Computed values

We ran DFT-PBEsol on CuSnPbBr<sub>6</sub> (P312) (at 8 GPa) and found that its cell volume per atom is 24.8 Å³ per atom. When Pb<sub>2</sub>ZrTiO<sub>6</sub> (P4/mmm) (at 3 GPa) is calculated with SevenNet-0 (machine-learned potential), the cell volume per atom is 13.6 Å³ per atom. When InGaN<sub>2</sub> (Cm) is calculated with PBE+D3(BJ), the cell volume per atom is 13.8 Å³ per atom. We ran DFT (LDA) on CaHfO2I2 (P4mm) (at 2 GPa) and found that its cell volume per atom is 19.7 Å³ per atom. When TiSi<sub>2</sub>O<sub>6</sub> (C222) (+0.75% biaxial strain in the (001) plane) is calculated with DFT-r2SCAN, the cell volume per atom is 15.7 Å³ per atom. When MoFeB2 (Pmc21) is calculated with DFT-PBEsol, the cell volume per atom is 9.1 Å³ per atom. When α-PbO2-type SnO2 (Pbcn) is calculated with DFT-PBEsol, the cell volume per atom is 12.0 Å³ per atom. When SnO2 (P42/mnm) is measured, the volume is 11.97 Å³/atom (diffraction). When Li<sub>2</sub>PbTa<sub>2</sub>O<sub>7</sub> (I4/mmm) is calculated with DFT-PBE, the cell volume per atom is 12.3 Å³ per atom. We ran TPSS on T-La<sub>2</sub>CuO<sub>4</sub> (I4/mmm) and found that its cell volume per atom is 13.5 Å³ per atom. Experiment gives La2CuO4 (Cmce) a volume of 13.58 Å³/atom (diffraction). When Ba<sub>2</sub>PbHf<sub>3</sub>O<sub>9</sub> (P4/mmm) (-1.5% biaxial strain in the (110) plane) is calculated with DFT-PBE, the cell volume per atom is 14.4 Å³ per atom. When CuAu-ordered Ga<sub>2</sub>PAs (P-4m2) is calculated with DFT-PBE, the cell volume per atom is 22.4 Å³ per atom. We ran DFT-PBE on AgCu2In (F-43m) and found that its cell volume per atom is 16.0 Å³ per atom. We ran DFT-PBE on TaNbO<sub>5</sub> (Pm) (at 3 GPa) and found that its cell volume per atom is 13.9 Å³ per atom. We ran DFT-PBEsol on SrLaGaO<sub>4</sub> (I4mm) and found that its cell volume per atom is 13.1 Å³ per atom. We ran DFT-r2SCAN on C1b AuMnSb (remark: not the ground state) and found that its cell volume per atom is 22.1 Å³ per atom. Experiment gives it a volume of 21.58 Å³/atom (diffraction). We ran DFT-PBEsol on Ca<sub>2</sub>VGeO<sub>6</sub> (P4/mmm) and found that its cell volume per atom is 10.6 Å³ per atom.